| Crystal | Symmetry | Case | measured | Theory | Remark | Result |
|---|---|---|---|---|---|---|
| ordered Nb2Ge0.5Si0.5N | #187 | - | - | PET-OMAD-S (machine-learned potential) | - | elastic stiffness constant C44 153.2 GPa; VRH Poisson's ratio 0.320; polycrystalline P-wave velocity 6.327 km s⁻¹; polycrystalline transverse sound velocity 3.258 km s⁻¹; elastic Debye temperature θD 455.1 K |
| Rb2TiCl6 | #164 | at the lattice parameters of Cs2TiCl6 | - | GGA-PBEsol | without LO-TO splitting | top zone-centre optical mode 316 cm-1 |
| PtNi5 | #187 | +0.75% (0001) biaxial strain | - | DFT-LDA | - | magnetic moment per atom 0.6 μB/atom |
| HgZn3Se2Te2 | R3m | - | - | GGA-PBEsol | - | elastic stiffness constant C44 18.31 GPa; VRH Poisson's ratio 0.326; polycrystalline P-wave velocity 3.542 km s⁻¹; polycrystalline transverse sound velocity 1.799 km s⁻¹; elastic Debye temperature θD 201.0 K |
| Ba2Ag5BiSe6 | C2/m | - | - | r2SCAN meta-GGA | - | conduction-band effective mass 0.47 m_e |
| CaMn2NAs | #63 | - | - | GGA-PBEsol | not the ground state | VRH Poisson's ratio 0.285; polycrystalline P-wave velocity 6.489 km s⁻¹; polycrystalline transverse sound velocity 3.559 km s⁻¹; elastic Debye temperature θD 498.2 K |
| ordered SrMgSi0.5Ge0.5 | #99 | -2.25% uniaxial strain parallel to [110] | - | GGA-PBEsol | - | calculated band gap Eg 0.0 eV |
| CrGe2 | P6222 | - | - | SevenNet-l3i5 (machine-learned potential) | without LO-TO splitting | top zone-centre optical mode 258 cm-1 |
| SrPbF6 | #148 | - | - | r2SCAN0 | - | calculated smallest direct gap 7.628 eV |
| InGaAlAs3 | P3m1 | - | - | r2SCAN meta-GGA | - | atomic volume 25 Å³/atom |
| Cs2Cd2SSe2 | #12 | +2% (100) biaxial strain | - | HSE06 hybrid DFT | - | atomic volume 35 Å³/atom |
| MgHfAs2 | C2/m | - | - | HISS | - | calculated band gap Eg 0.0 eV |
| Ba2TiPdO6 | #225 | - | - | BEEF-vdW | doubtful | mh* (harmonic average over directions) 3.150 m_e |
| zincblende Sn0.5Ge0.5 | - | - | - | rSCAN | - | density of states within about 0.2 eV of the Fermi energy 0.014 states/eV per atom |
| SrMgO2 | #129 | at the lattice parameters of BaMgO2 | - | AM05 | without LO-TO splitting | top zone-centre optical mode 538 cm-1 |
| La2O2Se | I4/mmm | +1% biaxial strain in the (001) plane | unstrained La2O2Se (P-3m1): volume = 20.44 Å³/atom (diffraction) | MS1 | - | atomic volume 21 Å³/atom |
| HfAuCu4 | #216 | +1% (001) biaxial strain | - | PET-OMat-S (machine-learned potential) | without LO-TO splitting | top zone-centre optical mode 327 cm-1 |
| Sc3YAl2N6 | P-3m1 | - | - | HSE06 hybrid DFT | - | calculated band gap Eg 1.1 eV |
| Mg2Cd2STe3 | Pmm2 | - | - | MACE-MPA-0 (machine-learned potential) | - | G_VRH 13.52 GPa; Young's modulus (Voigt–Reuss–Hill average) 36.20 GPa; VRH Poisson's ratio 0.339; polycrystalline P-wave velocity 3.564 km s⁻¹; polycrystalline transverse sound velocity 1.761 km s⁻¹; elastic Debye temperature θD 183.9 K |
| wurtzite GaN | #186 | - | a = 3.189, c = 5.186 Å (wurtzite, quoted experimental value), density = 6.15 g/cm³ (298 K) | r2SCAN meta-GGA | - | a 3.183 Å; unit cell dimension c 5.184 Å; calculated density 6.114 g/cm^3; average nearest-neighbor distance ⟨dNN⟩ 1.946 Å; mean bond length at the Ga site for 4-fold coordination 1.947 Å |
| Ba2CaCl6 | #189 | - | - | GGA-PBEsol | - | elastic stiffness constant C13 29.15 GPa; elastic stiffness constant C33 60.49 GPa; elastic stiffness constant C44 22.04 GPa; VRH Poisson's ratio 0.310; polycrystalline P-wave velocity 4.175 km s⁻¹; polycrystalline transverse sound velocity 2.191 km s⁻¹ |
| Al2NP | #160 | -1.2% (0001) biaxial strain | - | r2SCAN+D3(BJ) | - | strain energy 3.693 meV atom⁻¹; average in-plane stress (tensile positive) -3.315 GPa |
| Cs2CdCl2Br2 | #139 | - | - | DFT-LDA | - | atomic volume 32 Å³/atom |
| La5Ag | P4/mmm | +3% biaxial strain in the (110) plane, other dimensions held | - | r2SCAN meta-GGA | - | average nearest-neighbor distance ⟨dNN⟩ 3.521 Å; minimum first-shell distance around Ag 3.293 Å; longest center-to-vertex distance in the Ag coordination polyhedron 3.360 Å |
| ordered Al0.5In0.5AgO2 | #164 | - | - | GGA-PBEsol | - | conduction-band effective mass 0.37 m_e |
| NbRh2Al3 | #123 | - | - | r2SCAN meta-GGA | - | a 2.950 Å; unit cell dimension c 9.889 Å; calculated density 7.325 g/cm^3; average nearest-neighbor distance ⟨dNN⟩ 2.612 Å; mean bond length at the Nb site for 12-fold coordination 2.887 Å |
| Pt2CuIn | Pmmm | - | - | HSE06 hybrid DFT | doubtful: it includes the strain energy of another functional's geometry | formation energy from the elements -0.5 eV per atom |
| Sc2Ni2Ge | #71 | +3% (010) biaxial strain | - | r2SCAN+rVV10 | - | density of states within about 0.2 eV of the Fermi energy 0.646 states/eV per atom; strain energy 19.17 meV atom⁻¹; average in-plane stress (tensile positive) 6.375 GPa |
| Mg2Ta2Ti | I4/mmm | - | - | GGA-PBEsol | - | calculated band gap Eg 0.0 eV |
| Rb2HfCl4Br2 | #87 | - | - | GGA-PBEsol | without LO-TO splitting | top zone-centre optical mode 308 cm-1 |
| GaB2NP2 | #156 | - | - | PET-MAD-S 1.6 (machine-learned potential) | without LO-TO splitting | top zone-centre optical mode 906 cm-1 |
| K2AgLiTeSe | #24 | - | - | GGA-PBEsol | without LO-TO splitting | top zone-centre optical mode 305 cm-1 |